{"formula": "Pt3Ru6NbTa2", "sg": "C2/m", "case": "under 8 GPa", "xc": "SevenNet-0 (machine-learned potential)", "remark": "without LO-TO splitting", "maximum zone-center phonon frequency (no LO-TO splitting) [cm^-1]": 205}
{"formula": "Al2Se5", "sg": "I4/m", "xc": "SevenNet-0 (machine-learned potential)", "bulk modulus K [GPa]": 16}
{"formula": "InCsS2", "sg": "I-4m2", "xc": "HSE06 hybrid DFT", "D_calc [g/cc]": 4.363, "mean nearest-neighbour distance [Å]": 2.769, "unit cell dimension a [Å]": 3.991, "cell parameter along the c axis [Å]": 14.90, "average nearest-neighbor distance at the 2-coordinate S site [Å]": 2.492}
{"formula": "InAuY2", "sg": "P4/mmm", "xc": "BEEF-vdW", "volume [Å³ per atom]": 25.4}
{"formula": "NiMn", "sg": "Pmmn", "xc": "r2SCAN meta-GGA", "mean density of states in a window of roughly ±0.4 eV centred on EF [states/eV per atom]": 1.391, "highest Γ-point phonon frequency of the simulation cell [cm^-1]": 334.9}
{"formula": "PtCaAs2O8", "sg": "C2/m", "case": "(001)-plane biaxial strain: +2%", "xc": "vdW-DF3-opt1", "volume [Å³ per atom]": 13.1}
{"formula": "Pd2La2PSbO2", "sg": "P4mm", "xc": "GGA-PBEsol", "bulk modulus K [GPa]": 87}
{"formula": "La5TiIn2N2", "sg": "I4/mmm", "xc": "HISS", "remark": "doubtful: the average over energy may be far from the value at the Fermi level itself, and can even change the other way", "mean density of states in a window of roughly ±0.2 eV centred on EF [states/eV per atom]": 0.417}
{"formula": "Cd2Mg3S3Se2", "sg": "R3m", "xc": "r2SCAN meta-GGA", "reciprocal of the direction-averaged inverse hole effective mass [m_0]": 0.518}
{"formula": "CsMgBr3 (caesium magnesium bromide)", "sg": "P6_3/mmc", "xc": "HSE06+BSE", "BSE refractive index at 589 nm": 1.921}
{"formula": "ZnAg2Br4", "sg": "I-4", "xc": "DFT-LDA", "lowest optical-branch frequency at the BZ center (negative for an imaginary mode) [cm^-1]": 24.95}
{"formula": "ordered Cd0.5Hg0.25Zn0.25S0.25Te0.75", "sg": "Amm2", "xc": "r2SCAN meta-GGA", "highest Γ-point phonon frequency of the simulation cell [cm^-1]": 238.5, "enthalpy of mixing ΔH_mix from the Amm2 end members Cd3ZnSTe3 and Hg3ZnSTe3 [meV atom⁻¹]": -6.816}
{"formula": "NaGaO2 (sodium metagallate)", "sg": "I-42d", "case": "(100)-plane biaxial strain: -2%", "xc": "DFT-LDA", "volume [Å³ per atom]": 12.1, "experiment": "unstrained NaGaO2 (Pna21): volume = 13.12 Å³/atom (diffraction)"}
{"formula": "Ca8SnGeP2", "sg": "I4/mmm", "case": "at 1 GPa", "xc": "DFT-LDA", "lowest optical-branch frequency at the BZ center (negative for an imaginary mode) [cm^-1]": 83.95}
{"formula": "3R-moly disulfide", "sg": "R3m", "case": "uniaxially strained by +2% along [1-100]", "xc": "r2SCAN+D3(BJ)", "volume [Å³ per atom]": 18.0, "experiment": "unstrained MoS2 (R3m): volume = 17.61 Å³/atom (diffraction)"}
{"formula": "YScAg4", "sg": "C2/m", "case": "+1.5% biaxial strain in the (010) plane, other dimensions held", "xc": "r2SCAN meta-GGA", "calculated band-gap energy [eV]": 0.00}
{"formula": "WSc6O12", "sg": "R-3", "xc": "AM05", "calculated minimum vertical band gap [eV]": 3.345}
{"formula": "Al3GaYN5", "sg": "Imm2", "case": "(100)-plane biaxial strain: +1%", "xc": "r2SCAN+D3(BJ)", "relative permittivity εr (electronic contribution, averaged over directions)": 5.193, "n∞ (orientational average)": 2.279}
{"formula": "cinnabar-type mercury(II) selenide", "case": "(11-20)-plane biaxial strain: -1.5%", "xc": "DD-r2SCANH", "calculated band-gap energy [eV]": 1.48, "experiment": "unstrained HgSe (F-43m): band gap = 0.0 eV (zero-gap material)"}
{"formula": "cubic BiCaAu", "xc": "MACE-MPA-0 (machine-learned potential)", "lowest optical-branch frequency at the BZ center (negative for an imaginary mode) [cm^-1]": 89.08}
{"formula": "Pd8CuCo", "sg": "Cmmm", "xc": "r2SCAN+rVV10", "calculated band-gap energy [eV]": 0.00}
{"formula": "MoN", "sg": "R3m", "xc": "r2SCAN meta-GGA", "phonon-limited basal-plane resistivity at 300 K [μΩ-cm]": 16.39, "phonon contribution to the c-axis resistivity at 300 K [μΩ-cm]": 132.4, "EPC constant λ": 0.888, "electron MFP at 300 K [nm]": 3.482}
{"formula": "Zn2CdS2Se", "sg": "C222", "case": "+1.5% equibiaxial strain in (001), other strain components zero", "xc": "Stillinger-Weber (force field)", "remark": "doubtful: it relaxed to a cell whose proportions differ from the given one's by over 8%", "lowest optical-branch frequency at the BZ center (negative for an imaginary mode) [cm^-1]": 59.63}
{"formula": "Ba2TiMnSe6", "sg": "P-3m1", "xc": "HSE06 hybrid DFT", "remark": "not the ground state", "calculated band-gap energy [eV]": 0.00}
{"formula": "GaCa2Ge", "sg": "Amm2", "xc": "r2SCAN meta-GGA", "intrinsic resistivity at 300 K [μΩ-cm]": 36.5}
{"formula": "CdZnSe2", "sg": "P-4m2", "case": "-2% biaxial strain in the (001) plane", "xc": "GGA-PBEsol", "remark": "doubtful", "relative permittivity εr (electronic contribution, averaged over directions)": 8.644, "n∞ (orientational average)": 2.940}
{"formula": "Rb2AuI", "sg": "R-3m", "xc": "GGA-PBEsol", "lowest optical-branch frequency at the BZ center (negative for an imaginary mode) [cm^-1]": 41.76, "relative permittivity εr (electronic contribution, averaged over directions)": 3.316, "n∞ (orientational average)": 1.821, "optical birefringence (extraordinary minus ordinary)": 0.000}
{"formula": "AgLiS", "sg": "F-43m", "xc": "GGA-PBEsol", "remark": "without LO-TO splitting", "maximum zone-center phonon frequency (no LO-TO splitting) [cm^-1]": 275}
{"formula": "Ag2HgPbS2Te2", "sg": "Fmm2", "xc": "PET-OMAD-S (machine-learned potential)", "remark": "without LO-TO splitting", "maximum zone-center phonon frequency (no LO-TO splitting) [cm^-1]": 250}
{"formula": "Sc3BrCl2I6", "sg": "Cm", "xc": "r2SCAN meta-GGA", "remark": "doubtful: it includes the strain energy of another functional's geometry", "formation energy from the elements [eV per atom]": -1.65}
{"formula": "PtCoW", "sg": "Imm2", "xc": "HSE06 hybrid DFT", "transverse sound velocity vt of the polycrystalline aggregate [km/s]": 2.823, "ΘD (elastic) [K]": 394.4}
{"formula": "La2TeSeF2", "sg": "Amm2", "xc": "r2SCAN+rVV10", "volume [Å³ per atom]": 22.6}